First-principles data

CaIn2BaCl6 (space group R3), on the lattice of CaIn2PbCl6 | AM05 | theoretical band-gap energy: 3.6 eV
FeMn<sub>4</sub>Ta<sub>5</sub> (space group P4/mmm) | PBEsol | polycrystalline shear wave velocity: 2.746 km/s | θ<sub>D</sub> from elastic constants: 381.2 K
Zn<sub>3</sub>Rh<sub>4</sub>As (space group I4/mmm) | PET-MAD-S 1.6 (machine-learned potential) | C44: 81.12 GPa | ν<sub>H</sub>: 0.302 | polycrystalline longitudinal sound velocity: 5.125 km/s | polycrystalline shear wave velocity: 2.727 km/s | θ<sub>D</sub> from elastic constants: 381.3 K
GaAu<sub>2</sub>Cd (space group P6<sub>3</sub>/mmc) | PBEsol | formation energy per atom: -0.2 eV atom⁻¹
AuCl<sub>3</sub> (space group P2<sub>1</sub>/c), +1.5% shear strain between [001] and [010] | r2SCAN+D3(BJ) | average nearest-neighbor distance: 2.283 angstrom | shortest bond length from Au to its first coordination sphere: 2.257 angstrom | distance from Au to its farthest first-shell neighbor: 2.356 angstrom
AgIrW<sub>2</sub> (space group Pmm2), at 4 GPa | LDA | density of states within about 0.2 eV of the Fermi energy: 0.667 states/eV per atom | average v<sub>F</sub>: 3.963 10⁵ m/s
SnCdAsSb (space group Cc) | r2SCAN | formation energy per atom: -0.1 eV atom⁻¹
Ga2SiSe (space group I-42d) | PBEsol | C13: 45.01 GPa | C33: 96.26 GPa | C44: 43.13 GPa | median of the optical transition energies: 3.352 eV | ν<sub>H</sub>: 0.266 | polycrystalline longitudinal sound velocity: 4.915 km/s
AuMgCaSi<sub>2</sub> (space group I-4m2) | AM05 | formation energy per atom: -0.5 eV atom⁻¹
SrCaIrGaO6 (space group Cm), +2% uniaxial strain along [001] | PBEsol | net magnetic moment μ: 0.2 μB per atom
CuNpPO (space group P4/nmm), +2.4% uniaxial strain along [001] | PBEsol | volume: 14 Å3/atom [expt.: unstrained CuNpPO (P4/nmm): volume 14.57 Å³/atom (100 K, diffraction)]
GaIn<sub>4</sub>Sb<sub>2</sub>As<sub>3</sub> (space group Cm), -0.5% biaxial strain in the (100) plane | r2SCAN | energy difference ΔE with respect to the unstrained lattice: 0.527 meV per atom | average in-plane stress (tensile positive): -0.541 GPa